First-principles data

DFT-r2SCAN predicts that Nb$_3$Ni$_2$ in #194 has a volume of 16.5 Å³ per atom.
DFT-HSE06 predicts that Br$_2$HTl in #140 has a volume of 29.4 Å³ per atom.
DFT-PBEsol predicts that CrNi$_2$ in #62 has a volume of 10.5 Å³ per atom.
DFT-PBEsol predicts that Ca$_2$In in #63 (at 4.5 GPa) (remark: doubtful: the cell's symmetry or starting geometry may have kept it from a lower structure) has a volume of 27.7 Å³ per atom. When Ca2In (Pnma) at ambient pressure is measured, the volume is 32.53 Å³/atom (diffraction).
DFT-PBEsol gives Cl$_2$Pd in #205 a volume of 18.5 Å³ per atom. In the lab, Cl2Pd (Pnnm) shows a volume of 23.33 Å³/atom (diffraction).
PET-OMat-S (machine-learned potential) gives Fe3Co4Ni5 in Pmm2 (+1.5% biaxial strain in the (001) plane) a volume of 11.1 Å³ per atom.
DFT-PBEsol gives Ag$_5$As$_2$CuS$_8$ in #5 (at 1.5 GPa) a volume of 20.7 Å³ per atom.
r²SCAN+rVV10 gives BF$_2$ in #14 (remark: doubtful: two programs disagree under rev-vdW-DF2) a volume of 12.0 Å³ per atom. Experiment gives it a volume of 14.07 Å³/atom (diffraction).
vdW-DF2 gives RhTa$_4$ in #87 a volume of 18.2 Å³ per atom.
SevenNet-0 (machine-learned potential) predicts that CdLa$_2$O$_4$ in #64 has a volume of 16.5 Å³ per atom.
DFT-PBEsol predicts that BiCsNaTl in #160 has a volume of 39.2 Å³ per atom.
PET-OMAD-S (machine-learned potential) gives CuMgRbTe$_2$ in #119 (+2% uniaxial strain along [110]) a volume of 29.0 Å³ per atom.
PET-MAD-S 1.6 (machine-learned potential) predicts that AgSnBi2Te4 in P2/m (at 4 GPa) has a volume of 29.2 Å³ per atom.
DFT-PBEsol predicts that LaO$_6$Sn$_2$Ta in #148 has a volume of 15.0 Å³ per atom.
DFT-PBEsol predicts that LiBaTeF in P4/nmm has a volume of 24.0 Å³ per atom.
DFT-PBEsol gives In4Al3N2P5 in R3m a volume of 20.1 Å³ per atom.